First-principles data

Crystal & Symmetry & Case & Functional & Remark & Result & lab value \\
\hline
Al1 Ga3 Se1 Te3 & #8 & - & MACE-MPA-0+D3(BJ) (machine-learned potential) & without LO-TO splitting & highest zone-center phonon 335 cm-1 & - \\
Cs2 I6 Rb1 Tl3 & #12 & - & PBEsol & doubtful & hole mass (harmonic mean over directions) 2.403 m_e & - \\
Al1 Rb1 S2 & #84 & - & TASK & - & electron effective mass 0.51 m_e & - \\
L12 Pd₃Sn & #221 & +3% biaxial strain in the (111) plane, other dimensions held & r²SCAN & - & reflectance at 589 nm 68.56 %; refractive index at 589 nm 2.732; extinction coefficient at 589 nm 4.564; refractive index at 193 nm 1.267; extinction coefficient at 193 nm 1.731 & - \\
Cl6 Cu1 In1 Ti1 & #149 & - & r²SCAN & - & formation energy -1.33 eV/atom & - \\
Be5 Cd3 S4 Se4 & #156 & - & r²SCAN & - & density 4.363 g/cm³; mean distance to the nearest neighbour 2.258 Å; lattice constant a 3.764 Å; lattice constant c 25.64 Å; mean distance from the Be site to its 4 nearest neighbours 2.245 Å & - \\
Ca3Y & P4/nmm & - & r²SCAN & - & density of states within about 0.2 eV of the Fermi level 1.272 states/eV per atom & - \\
anatase HfO₂ & #141 & - & PET-OMAD-S+D3(BJ) (machine-learned potential) & - & volume 13.6 Å³/atom & HfO2 (P21/c): volume 11.53 Å³/atom (diffraction) \\
Ga1 In6 N7 & #146 & +2.4% uniaxial strain along [1-100] & r²SCAN & - & energy relative to the unstrained cell 4.217 meV/atom; uniaxial stress, positive in tension 3.828 GPa & - \\
orthorhombic BaCu₂Se₂ & - & -1.5% biaxial strain in the (001) plane & r²SCAN & - & longest distance from Ba to its first shell of neighbours 3.641 Å; strain normal to the (001) plane 1.050 % & - \\
Ni1 Ta3 & #223 & - & r²SCAN & - & volume 16.2 Å³/atom & - \\
Zr2Ru3Ni & R-3m & - & SevenNet-l3i5 (machine-learned potential) & - & lowest optical phonon at the zone centre (negative if imaginary) 32.48 cm⁻¹ & - \\
As1 Au3 Ba2 Pb4 & #115 & on the lattice of Ba2Au3Sn4As & r²SCAN & - & density of states within about 0.2 eV of the Fermi level 0.394 states/eV per atom & - \\
Al5 As3 B3 Sb5 & #160 & - & r²SCAN & - & bulk modulus 71 GPa & - \\
monoclinic WO₃ & #14 & +1.5% shear strain between [010] and [001] & r²SCAN & - & hole mass (harmonic mean over directions) 2.021 m_e; energy relative to the unstrained cell 2.529 meV/atom & - \\
Ba2 Fe1 O6 Ru1 & #123 & P4/mmm order with 33% unlike pairs & r²SCAN & - & volume 12.9 Å³/atom & - \\
WMoPt2 & P4/mmm & - & MS2 & - & formation energy -0.26 eV/atom & - \\
Al4 As2 Cd1 P2 S1 & #6 & - & HSEsol & - & calculated band gap 2.04 eV & - \\
Fe2 Ge2 U1 & #139 & - & PBEsol & - & volume 15.0 Å³/atom & - \\
Nb2 Pt1 S10 Sn2 & #164 & at 4 GPa & r2SCAN+D3(BJ) & - & lattice constant a 3.487 Å; lattice constant c 27.19 Å; density 5.446 g/cm³; mean distance to the nearest neighbour 2.473 Å; shortest distance from Sn to its first shell of neighbours 2.514 Å; longest distance from Sn to its first shell of neighbours 2.514 Å & - \\
Ba1 Fe1 La1 O6 Ta1 & #8 & - & BLYP & - & magnetic moment 0.40 μB/atom & - \\
Ag1 Cu2 Sn4 & #12 & - & PBEsol & - & density of states within about 0.2 eV of the Fermi level 0.364 states/eV per atom; shear modulus (Hill average) 20.78 GPa; Young's modulus (Hill average) 57.23 GPa; Poisson's ratio (Hill average) 0.377; longitudinal speed of sound in a polycrystal 3.586 km/s; transverse speed of sound in a polycrystal 1.594 km/s & - \\
rhombohedral V₂O₃ & - & at 6 GPa & r²SCAN & - & magnetic moment 0.80 μB/atom & - \\
scheelite ZrGeO₄ & - & +2.25% shear strain between [100] and [001] & vdW-DF & doubtful & hole mass (harmonic mean over directions) 1.524 m_e & - \\
Tl2GeSe3 & P-1 & -1.5% biaxial strain in the (001) plane & r²SCAN & - & longest distance from Ge to its first shell of neighbours 2.416 Å; strain normal to the (001) plane 1.065 % & - \\
PbZnTe2 & R-3m & at 1.5 GPa & SCAN & - & density of states within about 0.2 eV of the Fermi level 0.172 states/eV per atom; mean Fermi velocity 5.959 10⁵ m/s & - \\
MoRu6Co & Cmm2 & +0.8% uniaxial strain along [010] & r²SCAN & - & lattice constant a 5.399 Å; lattice constant b 8.574 Å; lattice constant c 4.653 Å; density 11.74 g/cm³; mean distance to the nearest neighbour 2.627 Å; shortest distance from Ru to its first shell of neighbours 2.618 Å & - \\
Hf1 S3 & #11 & +0.5% uniaxial strain along [010] & rev-vdW-DF2 & - & energy relative to the unstrained cell 0.201 meV/atom; uniaxial stress, positive in tension 0.728 GPa & - \\
Ru1 Sb1 & #62 & +2.4% biaxial strain in the (010) plane & r²SCAN & - & lattice constant a 6.017 Å; lattice constant b 3.660 Å; lattice constant c 6.751 Å; density 9.956 g/cm³; mean distance to the nearest neighbour 2.631 Å; shortest distance from Sb to its first shell of neighbours 2.631 Å & Ru1 Sb1 (Pnma): a = 5.961, b = 3.702, c = 6.58 Å (diffraction, on the paper's own axes) \\
TaAg2Al2Ge & I4/mmm & - & LDA & - & density of states within about 0.4 eV of the Fermi level 0.388 states/eV per atom & - \\
Al2 C2 Mo5 N1 & #166 & - & LDA & doubtful: it includes the strain energy of another functional's geometry & formation energy -0.20 eV/atom & - \\
Ca1 Pb1 Sn1 Sr1 Te4 & #10 & - & PET-MAD-S 1.6 (machine-learned potential) & - & shear modulus (Hill average) 23.48 GPa; Young's modulus (Hill average) 58.46 GPa; Poisson's ratio (Hill average) 0.245; longitudinal speed of sound in a polycrystal 3.459 km/s; transverse speed of sound in a polycrystal 2.011 km/s; elastic Debye temperature 204.1 K & - \\